chalcopyrite copper aluminum diselenide in I-42d, no. 122, neutral Se vacancy (V_Se), calculated in a cell of 32 atoms by DFT (PBE) => calculated widest gap near the Fermi level 1.172 eV, calculated gap between filled and empty levels 1.172 eV [experiment: undoped CuAlSe2 (chalcopyrite, I-42d): band gap 2.7 eV (298 K)]
GeSb2S4 in R3m, no. 160 by r2SCAN meta-GGA => calculated widest gap near the Fermi level 0.207 eV, calculated gap between filled and empty levels 0.207 eV
YSc5In2N8 in R3m, neutral Sc-on-In antisite (site 2 of 2), 48-atom cell by HSEsol => calculated widest gap near the Fermi level 1.603 eV, calculated gap between filled and empty levels 1.603 eV
ordered MoSe1.5Te0.5 in P3m1, no. 156, neutral Se on the Te site (Se_Te), calculated in a cell of 24 atoms by HSE06@PBE => calculated widest gap near the Fermi level 1.192 eV, calculated gap between filled and empty levels 1.192 eV [experiment: MoSe1.5Te0.5 (alloy, P63/mmc): optical gap 1.42 eV (1 layer, photoluminescence peak)]
RbKSe3 in P1, no. 1 by DFT (PBEsol) => calculated widest gap near the Fermi level 0.655 eV, calculated gap between filled and empty levels 0.655 eV
ordered W0.5Mo0.5Se1.25Te0.75 in P3m1, no. 156 by HSE06@PBE => calculated widest gap near the Fermi level 0.812 eV, calculated gap between filled and empty levels 0.812 eV
In5NP2As2 in Cm, no. 8, neutral In vacancy (V_In) (site 2 of 5), calculated in a cell of 30 atoms by HSE06 hybrid DFT (remark: doubtful: the moment doesn't fit the electron count, so bands are partly filled on this k-mesh) => calculated widest gap near the Fermi level 0.482 eV, calculated gap between filled and empty levels 0.000 eV, net spin moment of the cell 2.49 μB, largest spin moment on one atom 0.713 μB
gamma-copper(I) iodide in F-43m, no. 216, neutral Cu vacancy (V_Cu), calculated in a cell of 32 atoms by GFN1-xTB (tight binding) => calculated widest gap near the Fermi level 3.050 eV, calculated gap between filled and empty levels 0.000 eV [experiment: undoped CuI (F-43m): band gap 3.0 eV (approximate)]
sulfur (S) in P3121, no. 152, substitutional Bi dopant (Bi_S), substitution level 1/27 by HSE06@PBE (remark: doubtful) => calculated widest gap near the Fermi level 1.564 eV [experiment: undoped S (orthorhombic, Fddd): band gap 2.6 eV]
ordered Hf0.25Zr0.75O2 in Amm2, no. 38, neutral O vacancy (V_O) (site 4 of 6), calculated in a cell of 24 atoms by HSE06@PBE => calculated widest gap near the Fermi level 3.741 eV, calculated gap between filled and empty levels 2.021 eV
PdPt3S4 in Fmmm, no. 69 by HSE06 hybrid DFT => calculated widest gap near the Fermi level 1.303 eV, calculated gap between filled and empty levels 1.303 eV
ordered Ga0.5Al0.5Sb in R3m, no. 160, neutral Sb vacancy (V_Sb) (next to 1 Al and 3 Ga), calculated in a cell of 28 atoms by DFT (PBE) => calculated widest gap near the Fermi level 0.440 eV, calculated gap between filled and empty levels 0.000 eV
Tl3VSe4 in I-43m by mBJ => calculated widest gap near the Fermi level 1.667 eV, calculated gap between filled and empty levels 1.667 eV
YSc5N6 in P2/m, no. 10, neutral Sc vacancy (V_Sc) (site 1 of 3), calculated in a cell of 24 atoms by HSE06 hybrid DFT (remark: doubtful: the moment doesn't fit the electron count, so bands are partly filled on this k-mesh) => calculated widest gap near the Fermi level 0.984 eV, calculated gap between filled and empty levels 0.000 eV, net spin moment of the cell 2.249 μB, largest spin moment on one atom 0.279 μB
Ba3P4 in Cc, no. 9 by r²SCANh => calculated widest gap near the Fermi level 1.185 eV, calculated gap between filled and empty levels 1.185 eV
ordered Ga0.8Al0.2As in Cm, no. 8 by r²SCAN0 => calculated widest gap near the Fermi level 2.502 eV, calculated gap between filled and empty levels 2.502 eV [experiment: Ga0.8Al0.2As (alloy, F-43m): band gap 1.76 eV (film, low temperature, -400 mV bias, photocurrent onset)]
Hf2Sn3S7Se3 in P3m1, no. 156, P atom occupying a S lattice site (P_S) (site 3 of 7), P doping level: 4.76% by vdW-DF-cx => calculated widest gap near the Fermi level 0.204 eV, calculated gap between filled and empty levels 0.000 eV
ZrTiN2O in Cc, no. 9, neutral Ti on the Zr site (Ti_Zr), calculated in a cell of 30 atoms by r2SCAN meta-GGA => calculated widest gap near the Fermi level 1.941 eV, calculated gap between filled and empty levels 1.941 eV
triclinic ordered Si$_{1.75}$Ge$_{1.25}$N$_4$ in P1, Ce on the Ge site (site 1 of 5), 1/5 substitution by PBE+D3 => calculated widest gap near the Fermi level 1.587 eV, calculated gap between filled and empty levels 1.587 eV
ordered ZnS0.25Se0.5Te0.25 in Pmm2, no. 25, I atom occupying a Te lattice site (I_Te), substitution level 1/4 by DFT (PBE) => calculated widest gap near the Fermi level 1.137 eV, calculated gap between filled and empty levels 0.000 eV
ordered PbHf0.5Ti0.5O3 in I4mm, no. 107 by B3LYP => calculated widest gap near the Fermi level 3.962 eV, calculated gap between filled and empty levels 3.962 eV
ordered BaZr0.5Hf0.5O3 in P4/mmm, no. 123 by HSE03 => calculated widest gap near the Fermi level 4.475 eV, calculated gap between filled and empty levels 4.475 eV
silica (SiO2) in P1, no. 1, neutral O self-interstitial (O_i), calculated in a cell of 24 atoms by DFT (PBEsol) => calculated widest gap near the Fermi level 4.627 eV, calculated gap between filled and empty levels 4.627 eV [experiment: undoped SiO2 (amorphous): band gap 8.9 eV (approximate)]
Ba4Zr3SnO12 in P4/mmm, no. 123, neutral O vacancy (V_O) (site 2 of 5), calculated in a cell of 40 atoms by r2SCAN meta-GGA => calculated widest gap near the Fermi level 2.554 eV, calculated gap between filled and empty levels 0.000 eV
B1 aluminum nitride by DFT (PBEsol) => calculated widest gap near the Fermi level 4.445 eV, calculated gap between filled and empty levels 4.445 eV [experiment: AlN (wurtzite, P63mc): band gap 6.2 eV (298 K)]
BiSbTe3, 2D sheet by HSE06@PBE => calculated widest gap near the Fermi level 1.188 eV, calculated gap between filled and empty levels 1.188 eV
YBi2O4Br in P4/mmm, no. 123, S atom occupying a Br lattice site (S_Br), substitution level 1/4 by HSE06 hybrid DFT => calculated widest gap near the Fermi level 1.498 eV, calculated gap between filled and empty levels 0.000 eV, net spin moment of the cell 1 μB, largest spin moment on one atom 0.601 μB
GeSi6 in Cm, no. 8, C atom occupying a Ge lattice site (C_Ge) (site 2 of 2), substitution level 1/6 by DFT (PBEsol) (remark: doubtful: the k-points may have missed a band edge, or a crossing of bands) => calculated widest gap near the Fermi level 0.597 eV, calculated gap between filled and empty levels 0.597 eV
Sc2InN3 in P-3m1, no. 164, Cd atom occupying an In lattice site (Cd_In), substitution level 1/6 by rSCAN => calculated widest gap near the Fermi level 0.947 eV, calculated gap between filled and empty levels 0.000 eV
ordered CuIn0.5Ga0.5O2 in P-3m1, no. 164, neutral Ga vacancy (V_Ga), calculated in a cell of 32 atoms by DFT (PBEsol) => calculated widest gap near the Fermi level 0.280 eV, calculated gap between filled and empty levels 0.000 eV
ordered Hf0.5Zr0.5SiO4 in I-4m2, no. 119 by LAK => calculated widest gap near the Fermi level 5.333 eV, calculated gap between filled and empty levels 5.333 eV
Sn2PtS6 in P-3m1, no. 164, neutral Pt vacancy (V_Pt), calculated in a cell of 36 atoms by PBE0@PBE => calculated widest gap near the Fermi level 1.862 eV, calculated gap between filled and empty levels 1.862 eV